DFT results

Calculations on ThAu$_2$Al$_2$ (P4/nmm, #129) with DFT (PBEsol) yield a single-crystal elastic constant C33 of 170.1 GPa, a single-crystal elastic constant C44 of 65.56 GPa, a Poisson's ratio ν$_H$ in the Hill approximation of 0.323, an isotropic aggregate V$_P$ of 4.134 km s⁻¹, a polycrystalline transverse sound velocity of 2.115 km s⁻¹ and an elastic-constant Debye temperature T$_D$ of 260.9 K. Calculations on wurtzite aluminium antimonide with LAK yield a single-crystal elastic constant C33 of 116.5 GPa and a single-crystal elastic constant C44 of 27.18 GPa. With DFT (PBEsol), we obtain for GaN (gallium mononitride) a single-crystal elastic constant C33 of 381.9 GPa, a single-crystal elastic constant C44 of 91.49 GPa, a Poisson's ratio ν$_H$ in the Hill approximation of 0.261, an estimated Vickers hardness (empirical correlation) of 16.19 GPa, an isotropic aggregate V$_P$ of 7.365 km s⁻¹ and a polycrystalline transverse sound velocity of 4.187 km s⁻¹. In experiments on GaN (P63mc), the C33 is 398 GPa (wurtzite), the C44 is 105 GPa (single crystal, 300 K), the Poisson's ratio is 0.18 (single crystal, 298 K), the Vickers hardness is 15.1 GPa, the longitudinal speed of sound is 7.8 km/s (from the single-crystal elastic constants) and the transverse speed of sound is 4.44 km/s (from the single-crystal elastic constants). With DFT (PBE), we obtain for AgLiTa2O6 (R3) a single-crystal elastic constant C33 of 220.6 GPa, a single-crystal elastic constant C44 of 49.01 GPa, a Poisson's ratio ν$_H$ in the Hill approximation of 0.275, an isotropic aggregate V$_P$ of 4.861 km s⁻¹, a polycrystalline transverse sound velocity of 2.708 km s⁻¹ and an elastic-constant Debye temperature T$_D$ of 393.3 K. Calculations on AlBNAs (R3m, #160) with DFT-LDA yield a single-crystal elastic constant C33 of 364.7 GPa and a single-crystal elastic constant C44 of 74.35 GPa. Calculations on rutile-type ZrO2 (P42/mnm) with DFT (PBE) yield a single-crystal elastic constant C33 of 440.5 GPa, a single-crystal elastic constant C44 of 94.49 GPa and a Poisson's ratio ν$_H$ in the Hill approximation of 0.299. As measured, ZrO2 (phase not stated) has a Poisson's ratio of 0.31 (engineering ceramic). Calculations on rutile-type silicon(IV) oxide with DFT (PBEsol) yield a single-crystal elastic constant C33 of 697.2 GPa, a single-crystal elastic constant C44 of 244.0 GPa, a Poisson's ratio ν$_H$ in the Hill approximation of 0.210, an isotropic aggregate V$_P$ of 11.59 km s⁻¹, a polycrystalline transverse sound velocity of 7.019 km s⁻¹ and an elastic-constant Debye temperature T$_D$ of 1160 K. In experiments on it, the C33 is 762 GPa (single crystal, Brillouin scattering), the C44 is 258 GPa (single crystal, Brillouin scattering), the Poisson's ratio is 0.217 (stishovite), the longitudinal speed of sound is 11.92 km/s (stishovite, 300 K), the transverse speed of sound is 7.174 km/s (polycrystal, ultrasonic) and the Debye temperature is 1152 K (stishovite, 298 K). Calculations on hexagonal cadmium(II) selenide with DFT (PBEsol) yield a single-crystal elastic constant C33 of 83.80 GPa and a single-crystal elastic constant C44 of 13.04 GPa. In experiments on it, the C33 is 83.6 GPa (single crystal, 298 K) and the C44 is 13.17 GPa (single crystal, 298 K). Calculations on GaPO4 (I-4) with DFT (PBE) yield a single-crystal elastic constant C33 of 56.33 GPa, a single-crystal elastic constant C44 of 21.59 GPa, an isotropic aggregate V$_P$ of 4.256 km s⁻¹, a polycrystalline transverse sound velocity of 2.607 km s⁻¹ and an elastic-constant Debye temperature T$_D$ of 342.9 K. Calculations on ScAl3C3 (P-6m2) with DFT (PBEsol) yield a single-crystal elastic constant C33 of 228.1 GPa, a single-crystal elastic constant C44 of 2.60 GPa and a Poisson's ratio ν$_H$ in the Hill approximation of 0.421. Calculations on AlAsO$_4$ (aluminum orthoarsenate) (I$\bar{4}$, #82) (fixed AlPO$_4$ cell) with DFT (PBEsol) yield a single-crystal elastic constant C33 of 43.56 GPa, a single-crystal elastic constant C44 of 14.71 GPa, a Poisson's ratio ν$_H$ in the Hill approximation of 0.231, an isotropic aggregate V$_P$ of 3.983 km s⁻¹, a polycrystalline transverse sound velocity of 2.357 km s⁻¹ and an elastic-constant Debye temperature T$_D$ of 309.9 K. Calculations on InGaNAs (R3m, #160) with DFT-LDA yield a single-crystal elastic constant C33 of 168.5 GPa and a single-crystal elastic constant C44 of 21.12 GPa. With DFT-LDA, we obtain for beta-trisilicon tetranitride (initial structure: P63) a single-crystal elastic constant C33 of 554.4 GPa, a single-crystal elastic constant C44 of 98.44 GPa and an energy relative to the P63/m phase of -0.01 meV per atom. In the lab, it shows a C33 of 574 GPa (β, single crystal) and a C44 of 108 GPa (single crystal, Brillouin scattering). With r2SCAN meta-GGA, we obtain for ScAlN2 (P4/mmm) a single-crystal elastic constant C33 of 409.0 GPa and a single-crystal elastic constant C44 of 218.4 GPa. Calculations on GaBP$_2$ (P3m1, #156) with r2SCAN meta-GGA yield a single-crystal elastic constant C33 of 319.6 GPa, a single-crystal elastic constant C44 of 68.66 GPa, a Poisson's ratio ν$_H$ in the Hill approximation of 0.200, an estimated Vickers hardness (empirical correlation) of 12.80 GPa, an isotropic aggregate V$_P$ of 7.769 km s⁻¹ and a polycrystalline transverse sound velocity of 4.757 km s⁻¹. With DFT (PBEsol), we obtain for BiPS4 (I-4) a single-crystal elastic constant C33 of 36.46 GPa, a single-crystal elastic constant C44 of 16.26 GPa, a Poisson's ratio ν$_H$ in the Hill approximation of 0.349, an isotropic aggregate V$_P$ of 3.602 km s⁻¹, a polycrystalline transverse sound velocity of 1.733 km s⁻¹ and an elastic-constant Debye temperature T$_D$ of 203.6 K. Calculations on Cd$_3$S$_2$Se (I$\bar{4}$m2, #119) with DFT-LDA yield a single-crystal elastic constant C33 of 74.27 GPa, a single-crystal elastic constant C44 of 25.34 GPa, a Poisson's ratio ν$_H$ in the Hill approximation of 0.369, an isotropic aggregate V$_P$ of 4.030 km s⁻¹, a polycrystalline transverse sound velocity of 1.834 km s⁻¹ and an elastic-constant Debye temperature T$_D$ of 209.3 K. Calculations on ordered Cd$_{0.5}$Zn$_{0.5}$S$_{0.5}$Se$_{0.5}$ (R3m, #160) (fixed HgZnSSe cell) with DFT (PBE) yield a single-crystal elastic constant C33 of 95.29 GPa and a single-crystal elastic constant C44 of 18.50 GPa. With WC, we obtain for TiP-type ZrAs (P63/mmc) a single-crystal elastic constant C33 of 216.9 GPa, a single-crystal elastic constant C44 of 119.0 GPa, a Poisson's ratio ν$_H$ in the Hill approximation of 0.269, an isotropic aggregate V$_P$ of 5.746 km s⁻¹, a polycrystalline transverse sound velocity of 3.231 km s⁻¹ and an elastic-constant Debye temperature T$_D$ of 393.8 K. With DFT (PBEsol), we obtain for WCrO6 (P4/mmm) a single-crystal elastic constant C33 of 588.2 GPa, a single-crystal elastic constant C44 of 67.04 GPa, a Poisson's ratio ν$_H$ in the Hill approximation of 0.283, an isotropic aggregate V$_P$ of 8.553 km s⁻¹, a polycrystalline transverse sound velocity of 4.703 km s⁻¹ and an elastic-constant Debye temperature T$_D$ of 668.4 K. With DFT (PBEsol), we obtain for ordered MgTe$_{0.5}$S$_{0.5}$ (P4/mmm, #123) a single-crystal elastic constant C33 of 127.9 GPa, a single-crystal elastic constant C44 of 36.25 GPa, a Poisson's ratio ν$_H$ in the Hill approximation of 0.221, an isotropic aggregate V$_P$ of 5.447 km s⁻¹, a polycrystalline transverse sound velocity of 3.259 km s⁻¹ and an elastic-constant Debye temperature T$_D$ of 381.4 K. Calculations on ordered CuIn$_{0.5}$Al$_{0.5}$O$_2$ (P$\bar{3}$m1, #164) with DFT (PBE) yield a single-crystal elastic constant C33 of 407.5 GPa and a single-crystal elastic constant C44 of 25.45 GPa. With RPBE, we obtain for KTlCl$_2$ (P$\bar{3}$m1, #164) (fixed KTlBr$_2$ cell) a single-crystal elastic constant C33 of 22.91 GPa, a single-crystal elastic constant C44 of 2.37 GPa, a Poisson's ratio ν$_H$ in the Hill approximation of 0.284, an isotropic aggregate V$_P$ of 2.100 km s⁻¹, a polycrystalline transverse sound velocity of 1.154 km s⁻¹ and an elastic-constant Debye temperature T$_D$ of 110.5 K. With PBE+D3(BJ), we obtain for 3R-silver indium oxide a single-crystal elastic constant C33 of 291.5 GPa and a single-crystal elastic constant C44 of 5.14 GPa.